- Pd5Ag3 in Cmmm: PET-MAD-S 1.6 (machine-learned potential) bulk modulus B 140 GPa
- Mg6Ga5Al in Immm: PBEsol bulk modulus B 53 GPa
- MnPd4 in I4/m: PET-OMat-S (machine-learned potential) (remark: not the ground state) bulk modulus B 124 GPa
- SrMg2PtSi in I4mm: PBEsol bulk modulus B 64 GPa
- SrRhZnIn in R3m: PBEsol bulk modulus B 57 GPa
- Sr2Pd4ZnSi3 in P-4m2: SevenNet-l3i5 (machine-learned potential) bulk modulus B 89 GPa
- FeCoNi3 in I4mm: MEAM (force field) bulk modulus B 191 GPa
- In4AlGaP4Sb2 in Cm: PET-OMAD-S (machine-learned potential) bulk modulus B 59 GPa
- Y4GeBiTe2 in P2/m: PBEsol bulk modulus B 65 GPa
- YAgAl4Ge2 in R-3m: PBEsol bulk modulus B 84 GPa
- V2MoSe6 in C2/m: rVV10 bulk modulus B 45 GPa
- CaLaCo4P4 in P4/mmm: PBEsol bulk modulus B 124 GPa
- Co3NiCu3 in I4mm: EAM (force field) bulk modulus B 144 GPa
- CdZn3S2Se2 in Cm: Stillinger-Weber (force field) bulk modulus B 73 GPa
- Ca2AlF8 in C2/m: PET-MAD-S 1.6 (machine-learned potential) bulk modulus B 77 GPa
- BeSb2 in C2/c: MACE-MPA-0 (machine-learned potential) bulk modulus B 57 GPa
- Zn2TeSe in Pmc21: PBEsol bulk modulus B 57 GPa
- CuIn2AsTe2 in F222: PBEsol (remark: doubtful: it relaxed to a cell whose proportions differ from the given one's by over 8%) bulk modulus B 53 GPa
- Ba2Sr3Ca4 in C2/m: MACE-MPA-0 (machine-learned potential) bulk modulus B 13 GPa
- GaAl4As2Sb3 in I-4m2: PBEsol bulk modulus B 59 GPa
- Mg4NbPd5 in P4/mmm: PET-MAD-S 1.6 (machine-learned potential) bulk modulus B 103 GPa
- SiBi4Te7 in P-3m1: rVV10 bulk modulus B 35 GPa
- Li4Tl2ICl5 in I-42m: MACE-MPA-0 (machine-learned potential) bulk modulus B 16 GPa
- Ba4AlInSn2As2 in Pm: MACE-MPA-0 (machine-learned potential) bulk modulus B 23 GPa
- Mg2GeO4 in Imma: SevenNet-l3i5 (machine-learned potential) bulk modulus B 148 GPa [measured: Mg2GeO4 (Pnma): bulk modulus = 120 GPa (Brillouin spectroscopy)]
- Ca2PtP in Amm2: PBEsol bulk modulus B 63 GPa
- TiNb5Ge3 in R3: PBEsol bulk modulus B 151 GPa
- LaSeS in Cm: MACE-MPA-0+D3(BJ) (machine-learned potential) bulk modulus B 53 GPa
- K2HfZrO6 in Cm: MACE-MPA-0+D3(BJ) (machine-learned potential) bulk modulus B 99 GPa
- Hf3Zr5In2Bi2 in Imm2: SevenNet-0 (machine-learned potential) bulk modulus B 103 GPa
- Sr4AgPtPd6Al8 in I-42m: PET-OMat-S (machine-learned potential) bulk modulus B 74 GPa
- InAl3As2Sb2 in Cmm2: SevenNet-l3i5 (machine-learned potential) bulk modulus B 55 GPa